lead zirconium oxide (Amm2), -1.6% [100] uniaxial strain by DFT (PBE) → a 4.087 angstrom, cell length b 5.944 angstrom, c 6.100 angstrom, density 7.763 g cm⁻³, ⟨dNN⟩ 2.097 angstrom, d_min(Pb–first shell) 2.361 angstrom; vs experiment: PbZrO3 (Amm2): a = 4.134, b = 5.89, c = 5.897 Å (diffraction, on the paper's own axes); unstrained PbZrO3 (Pbam): density 8.3 g/cm³
Al2Cu3Ni3 (R3m), at a pressure of 3 GPa by r2SCAN meta-GGA → a 3.997 angstrom, c 19.63 angstrom, density 7.719 g cm⁻³, ⟨dNN⟩ 2.430 angstrom, mean distance between the Al site and its first-shell neighbors 2.552 angstrom
Zn3Rh3Hf2 (P4mm), (001) plane strained biaxially by +0.5% by DFT (PBE) → a 3.997 angstrom, c 8.031 angstrom, density 11.15 g cm⁻³, ⟨dNN⟩ 2.745 angstrom, d_min(Rh–first shell) 2.674 angstrom, maximum first-shell bond length around rhodium 2.829 angstrom
RuHfSr2O6 (P4/mmm), at a pressure of 5 GPa by DFT (PBE) → a 4.005 angstrom, c 8.055 angstrom, density 7.080 g cm⁻³, ⟨dNN⟩ 2.154 angstrom, d_min(Sr–first shell) 2.797 angstrom, maximum first-shell bond length around strontium 2.883 angstrom
ordered Sn0.25Si0.75 (P3m1), at a pressure of 1.5 GPa by r2SCAN meta-GGA → a 3.976 angstrom, c 26.72 angstrom, density 3.685 g cm⁻³, ⟨dNN⟩ 2.420 angstrom, d_min(Sn–first shell) 2.505 angstrom, maximum first-shell bond length around tin 2.692 angstrom
BaNiF4 (Cmc21) by PBE+U → a 4.180 angstrom, cell length b 14.79 angstrom, c 5.876 angstrom; vs experiment: a = 4.159, b = 14.492, c = 5.808 Å (296 K, diffraction, on the paper's own axes)
rock-salt scandium monoantimonide (Fm-3m) by DFT-LDA → a 5.753 angstrom, density 5.816 g cm⁻³, ⟨dNN⟩ 2.877 angstrom; vs experiment: a = 5.838 Å (diffraction)
InAg (R-3m), (0001) plane strained biaxially by +3% by DFT (PBEsol) → a 3.264 angstrom, c 13.49 angstrom, density 8.915 g cm⁻³, ⟨dNN⟩ 2.934 angstrom, d_min(In–first shell) 2.934 angstrom, maximum first-shell bond length around indium 3.264 angstrom
InAuTe2 (P-6m2) by DFT-LDA → a 4.609 angstrom, c 21.33 angstrom, density 7.200 g cm⁻³, ⟨dNN⟩ 2.756 angstrom, d_min(Au–first shell) 2.661 angstrom, maximum first-shell bond length around gold 2.887 angstrom
epsilon-tantalum mononitride (P-62m), (0001) plane strained biaxially by +2% by DFT (PBEsol) → a 5.287 angstrom, c 2.871 angstrom, density 13.97 g cm⁻³, ⟨dNN⟩ 2.102 angstrom, d_min(N–first shell) 2.066 angstrom, maximum first-shell bond length around nitrogen 2.174 angstrom; vs experiment: unstrained TaN (ε, hexagonal, P-62m): a = 5.191, c = 2.906 Å, density 13800 kg/m³, or 13.8 g/cm³
AlInPSb (Pmm2), +1.2% [001] uniaxial strain by DFT (PBEsol) → a 4.189 angstrom, cell length b 4.257 angstrom, c 6.076 angstrom, density 4.515 g cm⁻³, ⟨dNN⟩ 2.525 angstrom, d_min(Al–first shell) 2.439 angstrom
Ta3NbC4 (Pmmm), +0.75% uniaxial strain along [001] by DFT (PBE) → a 3.161 angstrom, cell length b 4.460 angstrom, c 6.389 angstrom, density 12.60 g cm⁻³, ⟨dNN⟩ 2.230 angstrom, d_min(Ta–first shell) 2.230 angstrom
ordered AlP0.8As0.2 (Imm2), -2% [100] uniaxial strain by DFT (PBEsol) → a 3.822 angstrom, cell length b 19.50 angstrom, c 5.562 angstrom, density 2.674 g cm⁻³, ⟨dNN⟩ 2.369 angstrom, d_min(As–first shell) 2.421 angstrom
Ba3ZrSn2O9 (Cmmm) by DFT (PBE) → a 5.934 angstrom, cell length b 17.80 angstrom, c 4.219 angstrom, density 6.593 g cm⁻³, ⟨dNN⟩ 2.266 angstrom
ordered AlP0.5As0.5 (P3m1), +1.5% [11-20] uniaxial strain by DFT-LDA → a 3.910 angstrom, c 19.10 angstrom, density 3.117 g cm⁻³, ⟨dNN⟩ 2.378 angstrom, d_min(As–first shell) 2.413 angstrom, maximum first-shell bond length around arsenic 2.435 angstrom
Co2Ir (P3m1), at a pressure of 3 GPa by DFT (PBE) → a 2.634 angstrom, c 12.23 angstrom, density 14.02 g cm⁻³, ⟨dNN⟩ 2.516 angstrom, d_min(Ir–first shell) 2.578 angstrom, maximum first-shell bond length around iridium 2.634 angstrom
MnCu3O3 (P4_2/mnm) by PBE+U → a 9.545 angstrom, c 3.698 angstrom
MoTiSnTe6 (Cm), (001) plane strained biaxially by +1% by rev-vdW-DF2 → a 14.85 angstrom, cell length b 3.769 angstrom, c 9.208 angstrom, density 6.810 g cm⁻³, ⟨dNN⟩ 2.782 angstrom, d_min(Sn–first shell) 2.959 angstrom
high-temperature trivanadium pentoxide (C2/c) by DFT (PBEsol) → a 9.976 angstrom, cell length b 4.916 angstrom, c 7.023 angstrom, density 4.851 g cm⁻³, ⟨dNN⟩ 1.903 angstrom, cell angle beta (conventional cell) 112.2 deg; vs experiment: V3O5 (P2/c): density 4.73 g/cm³
stannite copper manganese tin sulfide, (110) plane strained biaxially by +2% by DFT (PBEsol) → a 5.426 angstrom, c 10.90 angstrom, density 4.443 g cm⁻³, ⟨dNN⟩ 2.322 angstrom, d_min(S–first shell) 2.288 angstrom, maximum first-shell bond length around sulfur 2.473 angstrom; vs experiment: unstrained Cu2MnSnS4 (I-42m): a = 5.548, c = 10.844 Å (single crystal, 293 K, single-crystal X-ray diffraction); unstrained Cu2MnSnS4 (tetragonal, I-42m): density 4.38 g/cm³
L12 AuCu3 (Pm-3m), at 16 GPa by DFT (PBEsol) → a 3.621 angstrom, density 13.55 g cm⁻³, ⟨dNN⟩ 2.561 angstrom, d_min(Cu–first shell) 2.561 angstrom, maximum first-shell bond length around copper 2.561 angstrom, volume change -7.395 %; vs experiment: AuCu3 (simple cubic, cP4, Pm-3m) at ambient pressure: a = 3.749 Å
MoZrS4 (P-6m2), (0001) plane strained biaxially by +3% by rev-vdW-DF2 → a 3.456 angstrom, c 12.09 angstrom, density 4.188 g cm⁻³, ⟨dNN⟩ 2.523 angstrom, d_min(Zr–first shell) 2.559 angstrom, maximum first-shell bond length around zirconium 2.559 angstrom
ordered Ge0.25Si0.75 (C2/m), -1.5% [100] uniaxial strain by DFT (PBE) → a 12.80 angstrom, cell length b 3.928 angstrom, c 6.803 angstrom, density 3.092 g cm⁻³, ⟨dNN⟩ 2.373 angstrom, d_min(Ge–first shell) 2.405 angstrom
WMoC2O2 (Cm) by PBE+D3(BJ) → a 12.41 angstrom, cell length b 2.807 angstrom, c 3.737 angstrom, density 8.566 g cm⁻³, ⟨dNN⟩ 1.626 angstrom, cell angle beta (conventional cell) 90.16 deg
MnP-type nickel monogermanide by DFT (PBE) → a 5.400 angstrom, cell length b 3.479 angstrom, c 5.849 angstrom, density 7.938 g cm⁻³, ⟨dNN⟩ 2.355 angstrom, d_min(Ni–any atom) 2.355 angstrom; vs experiment: a = 5.381, b = 3.428, c = 5.811 Å (diffraction, on the paper's own axes)
SnWS2Te2 (Cm) by PBE+D3(BJ) → a 25.89 angstrom, cell length b 3.549 angstrom, c 6.322 angstrom, density 7.326 g cm⁻³, ⟨dNN⟩ 2.612 angstrom, cell angle beta (conventional cell) 103.9 deg
Pb2Ir2O7 (Fd-3m), (111) plane strained biaxially by -1% by DFT (PBEsol) → a 10.22 angstrom, density 11.34 g cm⁻³, ⟨dNN⟩ 2.045 angstrom, d_min(Pb–first shell) 2.211 angstrom, maximum first-shell bond length around lead 2.219 angstrom, (111) out-of-plane strain 0.635 %
Ni4B3 (C2/c), +1.5% biaxial strain in the (100) plane by DFT (PBE) → a 6.302 angstrom, cell length b 4.967 angstrom, c 7.965 angstrom, density 7.274 g cm⁻³, ⟨dNN⟩ 2.002 angstrom, d_min(B–first shell) 1.877 angstrom; vs experiment: Ni4B3 (C2/c): a = 6.428, b = 4.88, c = 7.819 Å (crystal structure refinement, on the paper's own axes); unstrained Ni4B3 (monoclinic, C2/c): density 7.43 g/cm³ (theoretical density)
Mg2YbSb2 (P-3m1), (0001) plane strained biaxially by +1.5% by DFT (PBEsol) → a 4.694 angstrom, c 7.332 angstrom, density 5.521 g cm⁻³, ⟨dNN⟩ 2.938 angstrom, d_min(Mg–first shell) 2.867 angstrom, maximum first-shell bond length around magnesium 2.912 angstrom; vs experiment: unstrained Mg2YbSb2 (P-3m1): a = 4.65, c = 7.54 Å (X-ray diffraction)
h-boron nitride, -2% [1-100] uniaxial strain by rev-vdW-DF2 → a 2.475 angstrom, c 6.540 angstrom, density 2.346 g cm⁻³, ⟨dNN⟩ 1.428 angstrom, d_min(B–first shell) 1.428 angstrom, maximum first-shell bond length around boron 1.443 angstrom; vs experiment: unstrained BN (graphite-like, P63/mmc): density 2.25 g/cm³ (crystal specific gravity); unstrained BN (hexagonal (h-BN), P63/mmc): a = 2.504, c = 6.66 Å
ordered Mo0.5W0.5S2 (P-6m2), (0001) plane strained biaxially by -0.8% by rev-vdW-DF2 → a 3.143 angstrom, c 12.40 angstrom, density 6.385 g cm⁻³, ⟨dNN⟩ 2.408 angstrom, d_min(W–first shell) 2.411 angstrom, maximum first-shell bond length around tungsten 2.411 angstrom
ordered BiTe0.25Se0.75 (R-3m) by DFT (PBEsol) → a 4.615 angstrom, c 36.66 angstrom, density 8.843 g cm⁻³, ⟨dNN⟩ 3.050 angstrom, d_min(Te–first shell) 3.187 angstrom, maximum first-shell bond length around tellurium 3.187 angstrom